Relaxed structures from a DFT study of Nb on Ge's site in GeSe2 (I-42d)

They can include metastable forms and reference structures, such as a clean host or a free molecule. Learned potentials proposed many of the starting structures, and made any amorphous part.

A periodic cell (Ge15NbSe32, charge -1), relaxed in HSE06:
48
Lattice="-11.5864 0 0 0 -11.5864 0 -5.7932 -5.7932 9.6418" pbc="T T T"
Ge -11.543 -5.799 0.049
Ge -5.815 -0.05 0.073
Nb -11.465 -0.211 0.298
Se -1.712 -1.795 0.685
Se -10.142 -9.813 1.01
Se -7.171 -7.246 1.202
Se -4.303 -4.34 1.172
Se -4.37 -10.186 1.26
Se -1.388 -7.235 1.27
Se -10.237 -4.323 1.335
Se -7.193 -1.494 1.337
Ge -11.869 -2.849 2.255
Ge -5.784 -8.701 2.437
Ge -11.52 -8.611 2.513
Ge -5.738 -2.984 2.486
Se -10.75 -12.432 2.684
Se -4.255 -13.073 3.597
Se -12.964 -10.113 3.649
Se -7.257 -10.1 3.639
Se -4.329 -7.26 3.62
Se -12.986 -4.31 3.749
Se -10.152 -7.208 3.813
Se -7.053 -4.36 3.795
Ge -8.788 -2.749 4.55
Ge -14.439 -8.665 4.815
Ge -14.497 -14.497 4.887
Ge -8.669 -8.693 4.915
Se -10.024 -10.274 6.034
Se -4.26 -10.15 6.006
Se -13.016 -7.191 6.001
Se -10 -4.368 5.989
Se -7.2 -13.252 6.116
Se -13.037 -13.084 6.105
Se -4.33 -4.363 6.114
Se -7.262 -7.314 6.2
Ge -8.558 -11.737 7.209
Ge -14.419 -11.555 7.261
Ge -14.434 -5.789 7.269
Ge -8.719 -5.774 7.303
Se -10.112 -13.055 8.44
Se -7.195 -10.234 8.429
Se -10.239 -7.243 8.414
Se -13.048 -15.962 8.54
Se -15.835 -12.982 8.498
Se -12.98 -10.133 8.473
Se -15.825 -7.305 8.451
Se -7.247 -16.109 8.7
Ge -11.518 -11.595 9.638

A periodic cell (Ge15NbSe32, charge -2, net moment 1 μB), relaxed in HSE06:
48
Lattice="-11.5864 0 0 0 -11.5864 0 -5.7932 -5.7932 9.6418" pbc="T T T"
Ge -11.551 -5.796 0.039
Ge -5.724 -5.808 0
Ge -5.821 -0.054 0.068
Nb -11.498 -0.218 0.309
Se -1.787 -1.795 0.749
Se -10.05 -9.832 1.111
Se -7.169 -7.262 1.2
Se -4.298 -4.333 1.153
Se -4.368 -10.198 1.264
Se -1.403 -7.192 1.28
Se -10.263 -4.314 1.322
Se -7.196 -1.496 1.347
Ge -11.921 -2.849 2.24
Ge -5.774 -8.706 2.442
Ge -11.491 -8.603 2.447
Ge -5.735 -2.991 2.483
Se -10.759 -12.456 2.679
Se -4.267 -13.095 3.625
Se -12.95 -10.094 3.612
Se -4.316 -7.259 3.609
Se -7.209 -10.092 3.695
Se -10.148 -7.203 3.804
Se -7.039 -4.38 3.784
Se -12.971 -4.325 3.795
Ge -8.785 -2.761 4.529
Ge -14.418 -8.667 4.796
Ge -14.491 -14.519 4.904
Ge -8.674 -8.678 4.909
Se -10.025 -10.279 6.016
Se -4.253 -10.145 5.99
Se -13.005 -7.191 5.979
Se -10.015 -4.362 5.97
Se -7.199 -13.248 6.101
Se -13.04 -13.072 6.102
Se -4.324 -4.358 6.146
Se -7.281 -7.302 6.209
Ge -8.553 -11.735 7.193
Ge -14.432 -11.555 7.259
Ge -14.445 -5.827 7.278
Ge -8.712 -5.726 7.315
Se -10.109 -13.05 8.435
Se -7.193 -10.232 8.402
Se -10.263 -7.221 8.377
Se -13.051 -15.976 8.53
Se -15.829 -12.986 8.505
Se -12.985 -10.144 8.479
Se -15.813 -7.314 8.468
Se -7.248 -16.075 8.696

A periodic cell (Ge15NbSe32, charge -3), relaxed in HSE06:
48
Lattice="-11.5864 0 0 0 -11.5864 0 -5.7932 -5.7932 9.6418" pbc="T T T"
Ge -11.555 -5.793 0.034
Ge -5.814 -0.028 0.045
Nb -11.546 -11.77 0.365
Se -1.86 -1.798 0.808
Se -10.003 -9.898 1.114
Se -4.305 -4.32 1.126
Se -7.167 -7.263 1.199
Se -4.359 -10.202 1.285
Se -1.397 -7.193 1.269
Se -10.281 -4.314 1.324
Se -7.19 -1.483 1.323
Ge -11.961 -2.852 2.23
Ge -5.77 -8.71 2.444
Ge -11.439 -8.603 2.418
Ge -5.741 -2.982 2.47
Se -10.771 -12.493 2.72
Se -12.937 -10.117 3.537
Se -4.29 -13.099 3.638
Se -4.309 -7.269 3.606
Se -7.19 -10.098 3.71
Se -10.095 -7.186 3.799
Se -7.041 -4.39 3.756
Se -12.989 -4.338 3.814
Ge -8.767 -2.752 4.519
Ge -14.373 -8.688 4.746
Ge -8.649 -8.664 4.909
Ge -14.517 -2.956 4.916
Se -12.959 -7.222 5.875
Se -10.007 -4.347 5.947
Se -10.012 -10.258 6.019
Se -4.237 -10.125 5.98
Se -7.187 -13.239 6.119
Se -13.057 -13.062 6.078
Se -7.263 -7.292 6.212
Se -4.308 -4.352 6.196
Ge -8.547 -11.723 7.192
Ge -14.441 -11.556 7.248
Ge -14.431 -5.913 7.303
Ge -8.698 -5.702 7.312
Se -10.114 -13.046 8.421
Se -7.185 -10.219 8.393
Se -10.269 -7.208 8.352
Se -13.036 -15.964 8.517
Se -15.835 -12.987 8.5
Se -12.99 -10.149 8.472
Se -15.913 -7.288 8.601
Se -7.321 -16.057 8.787
Ge -11.522 -11.603 9.636

A periodic cell (Ge15NbSe32, charge -4, net moment 1 μB), relaxed in HSE06:
48
Lattice="-11.5864 0 0 0 -11.5864 0 -5.7932 -5.7932 9.6418" pbc="T T T"
Ge -11.543 -5.692 0.06
Se -10.347 -10.213 1.012
Se -7.104 -1.582 0.982
Se -4.376 -4.415 1.064
Se -4.425 -10.185 1.222
Se -7.241 -7.284 1.243
Se -1.38 -7.147 1.254
Se -10.235 -4.258 1.309
Se -1.512 -1.602 1.262
Ge -5.717 -2.934 2.328
Ge -11.518 -8.693 2.357
Ge -5.923 -8.864 2.499
Ge -11.66 -2.924 2.894
Se -9.691 -12.726 3.266
Se -7.493 -10.346 3.361
Se -13.082 -10.095 3.515
Se -13.578 -4.721 3.502
Se -4.429 -7.304 3.579
Se -7.206 -4.239 3.578
Se -4.387 -13.153 3.684
Se -10.125 -7.42 3.701
Ge -8.622 -14.211 4.649
Ge -2.899 -8.677 4.761
Ge -3.006 -3.152 4.822
Ge -8.429 -8.703 4.998
Se -10.065 -4.219 5.674
Se -13.102 -13.139 5.855
Se -4.316 -10.192 5.92
Se -10.11 -10.236 6.012
Se -13.054 -7.304 6.026
Se -7.216 -13.062 6.16
Se -4.424 -4.352 6.289
Se -6.702 -6.688 6.99
Ge -14.511 -11.699 7.113
Ge -8.725 -11.609 7.255
Ge -14.482 -5.877 7.287
Ge -8.61 -5.349 7.257
Se -10.132 -7.004 8.094
Se -13.088 -10.273 8.341
Se -13.011 -15.947 8.375
Se -15.976 -13.009 8.406
Se -10.135 -13.087 8.487
Se -7.276 -10.16 8.454
Se -15.616 -7.303 8.694
Se -7.615 -15.572 8.867
Nb -6.151 -5.954 9.39
Ge -11.539 -5.796 9.521
Ge -11.65 -11.674 9.602

A periodic cell (Ge15NbSe32, charge -5), relaxed in HSE06:
48
Lattice="-11.5864 0 0 0 -11.5864 0 -5.7932 -5.7932 9.6418" pbc="T T T"
Ge -5.871 -5.875 0.015
Ge -11.605 -5.721 0.109
Se -10.371 -10.164 0.929
Se -6.967 -1.536 1.024
Se -4.338 -10.169 1.21
Se -4.357 -4.485 1.171
Se -1.555 -1.435 1.192
Se -7.257 -7.313 1.262
Se -1.455 -7.197 1.268
Se -10.282 -4.28 1.312
Ge -11.542 -8.725 2.334
Ge -5.679 -2.94 2.394
Ge -5.891 -8.894 2.462
Se -9.691 -12.653 3.018
Ge -11.624 -2.903 3.011
Se -7.483 -10.332 3.352
Se -13.082 -10.109 3.562
Se -4.42 -7.345 3.589
Se -13.608 -4.702 3.556
Se -7.262 -4.184 3.595
Se -10.159 -7.436 3.687
Se -4.364 -13.168 3.78
Ge -8.79 -14.123 4.524
Ge -2.893 -8.688 4.809
Ge -2.996 -3.156 4.923
Ge -8.469 -8.706 4.987
Se -10.53 -3.882 5.247
Se -13.108 -13.155 6.011
Se -10.137 -10.274 5.975
Se -4.349 -10.145 5.995
Se -7.324 -13.118 6.115
Se -13.034 -7.326 6.06
Se -4.401 -4.392 6.376
Ge -8.392 -5.463 6.927
Se -6.486 -7.002 7.104
Ge -14.552 -11.671 7.178
Ge -8.759 -11.635 7.244
Ge -14.422 -5.884 7.372
Se -10.017 -7.074 8.032
Se -12.839 -15.969 8.322
Se -16.03 -13.004 8.431
Se -13.107 -10.261 8.412
Se -10.166 -13.082 8.516
Se -7.323 -10.202 8.472
Se -7.619 -15.596 8.727
Se -15.442 -7.111 9.023
Nb -6.238 -5.922 9.265
Ge -11.358 -5.849 9.451

A periodic cell (Ge15NbSe32, charge -3, net moment 2 μB), relaxed in HSE06:
48
Lattice="-11.5864 0 0 0 -11.5864 0 -5.7932 -5.7932 9.6418" pbc="T T T"
Ge -11.557 -5.795 0.079
Ge -5.809 -0.05 0.067
Nb -11.515 -0.273 0.403
Se -1.884 -1.875 0.745
Se -10.074 -9.739 0.957
Se -4.293 -4.335 1.11
Se -7.162 -7.27 1.16
Se -4.351 -10.203 1.273
Se -1.405 -7.175 1.334
Se -10.306 -4.292 1.374
Se -7.179 -1.498 1.357
Ge -11.997 -2.808 2.257
Ge -5.771 -8.704 2.422
Ge -11.458 -8.636 2.424
Ge -5.716 -3.008 2.475
Se -10.784 -12.456 2.758
Se -4.275 -13.118 3.649
Se -12.957 -10.112 3.593
Se -4.328 -7.255 3.597
Se -7.227 -10.085 3.659
Se -10.148 -7.203 3.803
Se -6.994 -4.424 3.773
Se -12.973 -4.32 3.853
Ge -8.756 -2.804 4.494
Ge -14.407 -8.667 4.765
Ge -8.662 -8.658 4.901
Ge -14.513 -14.541 4.952
Se -12.998 -7.189 5.921
Se -10.006 -10.262 6.016
Se -4.27 -10.109 5.973
Se -9.993 -4.37 5.96
Se -7.181 -13.227 6.05
Se -13.074 -13.042 6.107
Se -7.276 -7.301 6.219
Se -4.324 -4.349 6.236
Ge -8.534 -11.741 7.168
Ge -14.466 -11.52 7.258
Ge -14.438 -5.875 7.32
Ge -8.684 -5.7 7.342
Se -10.103 -13.054 8.404
Se -7.173 -10.251 8.386
Se -10.273 -7.209 8.35
Se -13.034 -15.976 8.536
Se -12.972 -10.125 8.453
Se -15.826 -7.324 8.528
Se -15.801 -12.966 8.55
Se -7.205 -16.072 8.665
Ge -11.517 -11.602 9.608

A periodic cell (Ge15NbSe32, charge +1), relaxed in DD-RSH-CAM:
48
Lattice="-11.5864 0 0 0 -11.5864 0 -5.7932 -5.7932 9.6418" pbc="T T T"
Ge -5.794 -11.58 0.021
Ge -5.796 -5.789 0.003
Nb -11.585 -0.02 0.008
Se -10.16 -10.081 1.196
Se -4.362 -10.146 1.219
Se -1.431 -7.256 1.178
Se -7.217 -7.249 1.2
Se -10.166 -4.358 1.183
Se -4.374 -4.338 1.203
Se -1.446 -1.517 1.205
Se -7.226 -1.443 1.204
Ge -5.786 -8.679 2.407
Ge -5.798 -2.893 2.404
Ge -11.606 -8.623 2.46
Ge -11.581 -2.984 2.453
Se -10.166 -13.076 3.597
Se -4.352 -13.057 3.617
Se -13.001 -10.106 3.631
Se -7.23 -10.091 3.629
Se -4.325 -7.267 3.608
Se -10.141 -7.232 3.647
Se -13.08 -4.365 3.621
Se -7.248 -4.308 3.613
Ge -8.685 -14.465 4.814
Ge -14.479 -8.693 4.822
Ge -8.687 -8.683 4.829
Ge -2.908 -2.894 4.813
Se -13.06 -13.055 6.024
Se -7.27 -13.028 6.021
Se -10.116 -10.128 6.023
Se -4.315 -10.145 6.015
Se -13.013 -7.259 6.01
Se -7.275 -7.209 6.023
Se -4.313 -4.375 6.012
Se -10.145 -4.304 6.008
Ge -14.478 -11.595 7.222
Ge -8.697 -11.578 7.227
Ge -14.402 -5.769 7.17
Ge -8.756 -5.794 7.181
Se -7.271 -15.95 8.432
Se -15.935 -13.017 8.419
Se -10.131 -12.996 8.442
Se -13.04 -10.173 8.432
Se -7.231 -10.161 8.42
Se -15.849 -7.216 8.449
Se -13.03 -15.947 8.45
Se -10.129 -7.203 8.456
Ge -5.797 -11.596 9.616

A periodic cell (Ge15NbSe32, net moment 1 μB), relaxed in DD-RSH-CAM with forces of up to 0.12 eV/Å left:
48
Lattice="-11.5864 0 0 0 -11.5864 0 -5.7932 -5.7932 9.6418" pbc="T T T"
Ge -5.801 -11.575 0.021
Se -10.154 -10.099 1.247
Se -4.372 -10.149 1.237
Se -7.202 -7.255 1.201
Se -1.428 -7.225 1.18
Se -10.168 -4.359 1.173
Se -4.385 -4.332 1.204
Se -1.463 -1.503 1.233
Se -7.23 -1.435 1.219
Ge -5.781 -8.679 2.433
Ge -11.564 -8.608 2.419
Ge -11.626 -2.977 2.403
Ge -5.807 -2.889 2.418
Se -10.172 -13.101 3.555
Se -4.358 -13.062 3.632
Se -12.999 -10.059 3.603
Se -4.331 -7.246 3.621
Se -13.055 -4.375 3.649
Se -7.248 -4.313 3.624
Se -7.219 -10.088 3.66
Se -10.135 -7.2 3.652
Ge -14.468 -8.678 4.819
Ge -8.702 -8.663 4.819
Ge -8.717 -2.887 4.802
Ge -2.896 -2.904 4.81
Se -13.05 -13.045 6.008
Se -7.294 -13.015 5.984
Se -4.307 -10.155 5.988
Se -10.134 -10.119 6.005
Se -12.988 -7.248 5.97
Se -7.318 -7.203 6.042
Se -4.269 -4.372 6.038
Se -10.181 -4.315 5.969
Ge -14.481 -11.6 7.204
Ge -8.708 -11.568 7.202
Ge -14.395 -5.815 7.203
Ge -8.77 -5.745 7.202
Se -13.021 -15.943 8.444
Se -7.285 -15.921 8.379
Se -15.944 -13.015 8.4
Se -10.129 -12.989 8.436
Se -13.051 -10.18 8.432
Se -7.235 -10.161 8.393
Se -15.886 -7.219 8.369
Se -10.151 -7.192 8.444
Ge -11.59 -11.581 9.64
Ge -5.798 -11.587 9.604
Nb -5.807 -5.795 9.633

A periodic cell (Ge15NbSe32, charge -1), relaxed in DD-RSH-CAM:
48
Lattice="-11.5864 0 0 0 -11.5864 0 -5.7932 -5.7932 9.6418" pbc="T T T"
Ge -5.723 -5.803 0.008
Ge -11.54 -5.8 0.053
Ge -5.816 -0.049 0.083
Nb -11.466 -0.213 0.296
Se -1.714 -1.802 0.688
Se -10.148 -9.808 1.013
Se -7.176 -7.243 1.207
Se -4.305 -4.342 1.182
Se -4.365 -10.186 1.261
Se -1.389 -7.23 1.27
Se -10.237 -4.324 1.339
Se -7.199 -1.493 1.337
Ge -11.867 -2.85 2.255
Ge -5.782 -8.699 2.427
Ge -11.524 -8.607 2.511
Ge -5.741 -2.981 2.481
Se -10.749 -12.435 2.681
Se -4.253 -13.081 3.594
Se -7.255 -10.085 3.636
Se -4.332 -7.272 3.624
Se -12.963 -10.104 3.654
Se -12.986 -4.302 3.749
Se -10.148 -7.215 3.808
Se -7.052 -4.356 3.789
Ge -8.786 -2.756 4.561
Ge -14.438 -8.664 4.821
Ge -14.495 -14.495 4.891
Ge -8.671 -8.694 4.918
Se -10.03 -10.276 6.026
Se -4.263 -10.149 6.003
Se -13.012 -7.191 5.998
Se -9.998 -4.373 5.997
Se -7.203 -13.251 6.119
Se -13.037 -13.081 6.103
Se -4.324 -4.364 6.111
Se -7.262 -7.316 6.197
Ge -8.562 -11.734 7.2
Ge -14.421 -11.552 7.253
Ge -14.429 -5.79 7.262
Ge -8.715 -5.78 7.302
Se -10.11 -13.041 8.441
Se -7.195 -10.25 8.429
Se -15.819 -7.301 8.444
Se -10.244 -7.233 8.416
Se -13.047 -15.974 8.541
Se -15.834 -12.972 8.494
Se -12.98 -10.15 8.476
Se -7.25 -16.108 8.694

A periodic cell (Ge15NbSe32, charge -2, net moment 1 μB), relaxed in DD-RSH-CAM:
48
Lattice="-11.5864 0 0 0 -11.5864 0 -5.7932 -5.7932 9.6418" pbc="T T T"
Ge -11.548 -5.797 0.041
Ge -5.724 -5.809 0
Ge -5.82 -0.054 0.068
Nb -11.497 -0.217 0.308
Se -1.784 -1.797 0.755
Se -10.054 -9.828 1.113
Se -7.166 -7.26 1.199
Se -4.304 -4.334 1.153
Se -4.375 -10.197 1.266
Se -1.398 -7.192 1.28
Se -10.267 -4.314 1.327
Se -7.191 -1.495 1.345
Ge -11.919 -2.846 2.244
Ge -5.775 -8.704 2.442
Ge -11.491 -8.605 2.448
Ge -5.734 -2.987 2.481
Se -10.757 -12.457 2.68
Se -4.266 -13.098 3.626
Se -12.95 -10.091 3.614
Se -4.317 -7.265 3.61
Se -7.206 -10.088 3.695
Se -10.147 -7.211 3.804
Se -7.035 -4.377 3.78
Se -12.973 -4.319 3.791
Ge -8.783 -2.766 4.528
Ge -14.418 -8.669 4.796
Ge -14.491 -14.518 4.904
Ge -8.672 -8.68 4.908
Se -10.021 -10.278 6.017
Se -4.25 -10.144 5.989
Se -13.014 -7.194 5.981
Se -10.011 -4.363 5.969
Se -7.207 -13.247 6.101
Se -13.047 -13.072 6.104
Se -4.319 -4.358 6.143
Se -7.288 -7.3 6.206
Ge -8.555 -11.734 7.194
Ge -14.434 -11.552 7.26
Ge -14.444 -5.825 7.277
Ge -8.714 -5.726 7.315
Se -10.107 -13.048 8.437
Se -7.191 -10.241 8.402
Se -10.264 -7.218 8.377
Se -13.05 -15.982 8.531
Se -15.828 -12.981 8.504
Se -12.984 -10.15 8.481
Se -15.811 -7.308 8.462
Se -7.249 -16.078 8.688

A periodic cell (Ge15NbSe32, charge -3), relaxed in DD-RSH-CAM with forces of up to 0.13 eV/Å left:
48
Lattice="-11.5864 0 0 0 -11.5864 0 -5.7932 -5.7932 9.6418" pbc="T T T"
Ge -11.554 -5.793 0.035
Ge -5.813 -0.032 0.049
Nb -11.541 -11.775 0.365
Se -1.858 -1.8 0.807
Se -10.007 -9.896 1.122
Se -4.309 -4.319 1.124
Se -7.162 -7.263 1.197
Se -4.365 -10.202 1.285
Se -1.393 -7.19 1.269
Se -10.287 -4.311 1.323
Se -7.188 -1.484 1.323
Ge -11.96 -2.847 2.227
Ge -5.77 -8.71 2.442
Ge -11.439 -8.602 2.412
Ge -5.74 -2.981 2.466
Se -10.774 -12.493 2.717
Se -12.934 -10.104 3.539
Se -4.291 -13.109 3.644
Se -4.309 -7.275 3.605
Se -7.19 -10.09 3.71
Se -10.102 -7.198 3.801
Se -7.036 -4.385 3.754
Se -12.984 -4.33 3.811
Ge -8.767 -2.759 4.523
Ge -14.373 -8.685 4.749
Ge -8.65 -8.664 4.912
Ge -14.512 -2.957 4.916
Se -12.973 -7.215 5.888
Se -10.008 -4.353 5.947
Se -10.009 -10.257 6.019
Se -4.23 -10.123 5.98
Se -7.192 -13.236 6.118
Se -13.063 -13.061 6.08
Se -7.268 -7.292 6.213
Se -4.304 -4.354 6.19
Ge -8.547 -11.72 7.191
Ge -14.442 -11.556 7.249
Ge -14.436 -5.906 7.302
Ge -8.698 -5.702 7.311
Se -10.111 -13.039 8.422
Se -7.186 -10.226 8.395
Se -10.269 -7.201 8.351
Se -13.038 -15.978 8.517
Se -15.834 -12.982 8.501
Se -12.99 -10.155 8.472
Se -15.9 -7.282 8.589
Se -7.319 -16.071 8.784
Ge -11.521 -11.603 9.636

A periodic cell (Ge15NbSe32, charge -3), relaxed in DD-RSH-CAM:
48
Lattice="-11.5864 0 0 0 -11.5864 0 -5.7932 -5.7932 9.6418" pbc="T T T"
Ge -11.551 -5.795 0.046
Ge -5.818 -11.629 0.074
Nb -11.526 -0.245 0.385
Se -1.871 -1.845 0.768
Se -10.022 -9.798 1.041
Se -4.304 -4.334 1.135
Se -7.17 -7.265 1.183
Se -4.355 -10.201 1.278
Se -1.399 -7.186 1.282
Se -10.29 -4.303 1.334
Se -7.195 -1.488 1.352
Ge -11.974 -2.831 2.232
Ge -5.771 -8.704 2.427
Ge -11.445 -8.617 2.399
Ge -5.735 -2.993 2.474
Se -10.772 -12.488 2.731
Se -4.279 -13.118 3.643
Se -12.946 -10.091 3.566
Se -4.32 -7.267 3.599
Se -7.199 -10.079 3.694
Se -10.128 -7.21 3.794
Se -7.02 -4.397 3.77
Se -12.976 -4.323 3.826
Ge -8.772 -2.789 4.533
Ge -14.393 -8.669 4.76
Ge -14.503 -14.538 4.929
Ge -8.658 -8.661 4.909
Se -12.991 -7.199 5.914
Se -10.015 -10.27 6.004
Se -4.243 -10.121 5.971
Se -10.01 -4.37 5.971
Se -7.196 -13.241 6.095
Se -13.054 -13.053 6.093
Se -7.28 -7.301 6.227
Se -4.31 -4.345 6.199
Ge -8.545 -11.728 7.178
Ge -14.444 -11.539 7.245
Ge -14.44 -5.874 7.306
Ge -8.693 -5.704 7.339
Se -10.106 -13.036 8.423
Se -7.183 -10.241 8.387
Se -10.283 -7.199 8.361
Se -13.038 -15.981 8.537
Se -15.818 -12.966 8.507
Se -12.985 -10.148 8.473
Se -15.851 -7.297 8.543
Se -7.249 -16.074 8.707
Ge -11.522 -11.603 9.637

A periodic cell (Ge15NbSe32, charge -4, net moment 1 μB), relaxed in DD-RSH-CAM:
48
Lattice="-11.5864 0 0 0 -11.5864 0 -5.7932 -5.7932 9.6418" pbc="T T T"
Ge -11.547 -5.691 0.064
Se -10.35 -10.21 1.011
Se -7.1 -1.58 0.983
Se -4.378 -4.413 1.064
Se -4.423 -10.186 1.219
Se -7.241 -7.284 1.24
Se -1.381 -7.148 1.257
Se -10.241 -4.258 1.311
Se -1.51 -1.6 1.265
Ge -5.719 -2.935 2.328
Ge -11.521 -8.695 2.354
Ge -5.923 -8.864 2.488
Ge -11.663 -2.92 2.895
Se -9.684 -12.736 3.271
Se -7.485 -10.339 3.363
Se -13.088 -10.084 3.517
Se -13.579 -4.717 3.506
Se -4.434 -7.319 3.583
Se -7.201 -4.244 3.578
Se -4.387 -13.154 3.68
Se -10.13 -7.418 3.694
Ge -8.612 -14.215 4.65
Ge -2.905 -8.681 4.773
Ge -3.009 -3.15 4.821
Ge -8.437 -8.699 4.992
Se -10.045 -4.228 5.683
Se -13.102 -13.142 5.852
Se -4.324 -10.199 5.925
Se -10.104 -10.241 6.011
Se -13.056 -7.298 6.02
Se -7.213 -13.061 6.161
Se -4.421 -4.349 6.288
Se -6.707 -6.683 6.986
Ge -14.509 -11.701 7.108
Ge -8.72 -11.61 7.255
Ge -14.485 -5.878 7.284
Ge -8.608 -5.351 7.268
Se -10.132 -7.002 8.101
Se -13.086 -10.282 8.339
Se -13.015 -15.95 8.373
Se -15.973 -12.998 8.41
Se -10.134 -13.082 8.486
Se -7.274 -10.159 8.454
Se -15.623 -7.303 8.684
Se -7.617 -15.569 8.864
Nb -6.151 -5.955 9.389
Ge -11.542 -5.794 9.521
Ge -11.647 -11.674 9.604

A periodic cell (Ge15NbSe32, charge -5), relaxed in DD-RSH-CAM with forces of up to 0.15 eV/Å left:
48
Lattice="-11.5864 0 0 0 -11.5864 0 -5.7932 -5.7932 9.6418" pbc="T T T"
Ge -5.87 -5.874 0.011
Ge -11.611 -5.722 0.105
Se -10.377 -10.16 0.927
Se -6.961 -1.533 1.023
Se -4.341 -10.168 1.208
Se -4.363 -4.484 1.168
Se -1.545 -1.433 1.198
Se -7.246 -7.316 1.258
Se -1.45 -7.2 1.269
Se -10.294 -4.279 1.309
Ge -11.542 -8.727 2.335
Ge -5.682 -2.94 2.391
Ge -5.889 -8.896 2.461
Se -9.688 -12.659 3.012
Ge -11.623 -2.899 3.013
Se -7.475 -10.329 3.358
Se -13.086 -10.103 3.563
Se -4.426 -7.351 3.593
Se -13.603 -4.693 3.559
Se -7.262 -4.179 3.597
Se -10.163 -7.431 3.684
Se -4.364 -13.174 3.775
Ge -8.791 -14.124 4.523
Ge -2.896 -8.687 4.812
Ge -2.996 -3.153 4.923
Ge -8.475 -8.701 4.98
Se -10.527 -3.885 5.246
Se -13.111 -13.154 6.011
Se -10.125 -10.281 5.976
Se -4.344 -10.146 6.001
Se -7.332 -13.122 6.116
Se -13.037 -7.323 6.058
Se -4.396 -4.389 6.375
Ge -8.389 -5.471 6.934
Se -6.486 -7.005 7.112
Ge -14.551 -11.674 7.18
Ge -8.758 -11.64 7.252
Ge -14.423 -5.884 7.372
Se -10.02 -7.076 8.034
Se -12.839 -15.97 8.319
Se -16.031 -13.001 8.433
Se -13.108 -10.262 8.41
Se -10.17 -13.085 8.518
Se -7.326 -10.199 8.472
Se -7.615 -15.598 8.724
Se -15.442 -7.11 9.02
Nb -6.234 -5.923 9.264
Ge -11.358 -5.847 9.448

A periodic cell (Ge15NbSe32, charge -3, net moment 2 μB), relaxed in DD-RSH-CAM:
48
Lattice="-11.5864 0 0 0 -11.5864 0 -5.7932 -5.7932 9.6418" pbc="T T T"
Ge -11.555 -5.792 0.076
Ge -5.81 -0.057 0.081
Nb -11.521 -0.264 0.408
Se -1.883 -1.897 0.743
Se -10.067 -9.731 0.966
Se -4.288 -4.337 1.115
Se -7.166 -7.271 1.159
Se -4.346 -10.204 1.269
Se -1.402 -7.172 1.325
Se -10.314 -4.285 1.371
Se -7.183 -1.504 1.361
Ge -12 -2.801 2.258
Ge -5.77 -8.705 2.409
Ge -11.457 -8.631 2.415
Ge -5.716 -3.011 2.471
Se -10.797 -12.459 2.769
Se -12.953 -10.093 3.601
Se -4.333 -7.265 3.596
Se -4.274 -13.131 3.654
Se -7.224 -10.067 3.66
Se -10.15 -7.212 3.802
Se -6.987 -4.428 3.767
Se -12.96 -4.313 3.855
Ge -8.754 -2.816 4.486
Ge -14.407 -8.658 4.773
Ge -8.667 -8.66 4.907
Ge -14.502 -14.54 4.953
Se -13.003 -7.177 5.931
Se -7.194 -13.239 6.049
Se -10.012 -10.271 6.008
Se -4.272 -10.105 5.965
Se -9.977 -4.373 5.966
Se -13.075 -13.039 6.114
Se -7.276 -7.305 6.217
Se -4.321 -4.348 6.224
Ge -8.538 -11.744 7.159
Ge -14.465 -11.509 7.249
Ge -14.445 -5.868 7.312
Ge -8.682 -5.71 7.346
Se -10.102 -13.043 8.407
Se -7.177 -10.265 8.379
Se -10.273 -7.208 8.367
Se -13.038 -15.997 8.539
Se -15.801 -12.948 8.538
Se -12.971 -10.138 8.462
Se -15.812 -7.303 8.522
Se -7.214 -16.074 8.657
Ge -11.514 -11.603 9.622
